At the rev-vdW-DF2 level, MoAlB MAB phase (#63) shows a volume per atom of 11.7 Å3/atom. Measurements on it find a volume of 11.61 Å³/atom (diffraction).
At the PET-OMat-S (machine-learned potential) level, Cs2HgO2 (#139) shows a volume per atom of 30.3 Å3/atom. Experiment gives it a volume of 27.46 Å³/atom (diffraction).
According to EAM (force field), α-Zr (#194) (P = 2 GPa) has a volume per atom of 22.9 Å3/atom. Experimentally, Zr (P63/mmc) at ambient pressure has a volume of 23.28 Å³/atom (diffraction).
According to LDA, fluorite-type BaCl2 (P = 2 GPa) has a volume per atom of 29.0 Å3/atom. As measured, BaCl2 (Fm-3m) at ambient pressure has a volume of 32.95 Å³/atom (diffraction).
According to PBEsol, LuPd3 (#221) has a volume per atom of 16.2 Å3/atom. As measured, it has a volume of 16.35 Å³/atom (diffraction).
At the r2SCAN level, anatase TiO2 (#141) shows a volume per atom of 11.5 Å3/atom. Measurements on TiO2 (I41/amd) find a volume of 11.37 Å³/atom (298 K, diffraction).
According to Stillinger-Weber (force field), zinc-blende CdS (P = 2 GPa) has a volume per atom of 24.1 Å3/atom. Experimentally, CdS (F-43m) at ambient pressure has a volume of 24.81 Å³/atom (diffraction).
At the PBEsol level, IrCu (#123) shows a volume per atom of 12.9 Å3/atom.
At the Stillinger-Weber (force field) level, Zn2SSe (#115) (biaxially strained by -2% in the (001) plane) shows a volume per atom of 21.1 Å3/atom.
At the revTPSS level, MgZnSe2 (#156) (biaxially strained by -0.5% in the (0001) plane) shows a volume per atom of 24.4 Å3/atom.
At the MACE-MPA-0 (machine-learned potential) level, cubic ReO3 (Pm-3m) (at 10 GPa) shows a volume per atom of 13.1 Å3/atom. As measured, ReO3 (Pm-3m) at ambient pressure has a volume of 13.02 Å³/atom (diffraction).
At the PBE level, α-MoB2 (#191) (P = 4 GPa) shows a volume per atom of 8.7 Å3/atom. Experiment gives MoB2 (P6/mmm) at ambient pressure a volume of 8.14 Å³/atom (diffraction).
According to PBEsol, Rh (Fm-3m) (at 10 GPa) has a volume per atom of 13.1 Å3/atom. As measured, Rh (Fm-3m) at ambient pressure has a volume of 13.75 Å³/atom (diffraction).
According to PBE, CsCl-type RuAl (P = 12 GPa) has a volume per atom of 12.9 Å3/atom. When RuAl (Pm-3m) at ambient pressure is measured, the volume is 13.39 Å³/atom (diffraction).
According to PBE, rock-salt YS (#225) has a volume per atom of 21.0 Å3/atom. In experiments on it, the volume is 20.65 Å³/atom (diffraction).
At the PET-OMat-S (machine-learned potential) level, Nb3Ru2Al (#123) shows a volume per atom of 16.5 Å3/atom.
According to LDA, Li2MgTl (Fm-3m) has a volume per atom of 17.6 Å3/atom. In experiments on it, the volume is 19.68 Å³/atom (diffraction).
According to LDA, Heusler TiNi2Ga (Fm-3m) has a volume per atom of 11.9 Å3/atom. As measured, it has a volume of 12.71 Å³/atom (diffraction).
According to PET-OMAD-S (machine-learned potential), hcp Y has a volume per atom of 31.3 Å3/atom. Measurements on it find a volume of 33.79 Å³/atom (diffraction).
According to PET-OMAD-S (machine-learned potential), rock-salt LiCl (#225) (P = 5 GPa) has a volume per atom of 14.5 Å3/atom. Experiment gives LiCl (Fm-3m) at ambient pressure a volume of 17.00 Å³/atom (diffraction).
At the PBE+SOC level, B2AsBi (P-4m2) shows a volume per atom of 17.3 Å3/atom.
At the PBE level, rock-salt HfN (uniaxial [110] strain of +0.8%) shows a volume per atom of 11.7 Å3/atom. When unstrained HfN (Fm-3m) is measured, the volume is 11.53 Å³/atom (diffraction).
According to PBE, O3-NaCoO2 has a volume per atom of 9.8 Å3/atom.
At the PBE level, ZnSnSb2 (I-42d) shows a volume per atom of 32.4 Å3/atom.
At the PBEsol level, NbMo3 (#10) shows a volume per atom of 15.8 Å3/atom.
According to PBEsol, TiMoN (#119) has a volume per atom of 11.7 Å3/atom.
According to MACE-MPA-0 (machine-learned potential), beta-PbO2 (P42/mnm) has a volume per atom of 14.9 Å3/atom. In experiments on it, the volume is 13.88 Å³/atom (diffraction).
According to PBEsol, MgCu2-type HfMo2 has a volume per atom of 17.5 Å3/atom. Measurements on HfMo2 (Fd-3m) find a volume of 17.97 Å³/atom (diffraction).
According to SCC-DFTB (tight binding), diamond cubic Si (#227) has a volume per atom of 20.3 Å3/atom. As measured, it has a volume of 20.02 Å³/atom (300 K, diffraction).
At the PET-OMAD-S (machine-learned potential) level, TlSbO3 (#148) shows a volume per atom of 18.0 Å3/atom. Experiment gives TlSbO3 (P6322) a volume of 17.40 Å³/atom (diffraction).
According to MS2, HfAu2Sn (Fm-3m) has a volume per atom of 19.3 Å3/atom.
At the optB88-vdW level, RbO3Cl (#160) shows a volume per atom of 17.1 Å3/atom. Experiment gives it a volume of 17.51 Å³/atom (diffraction).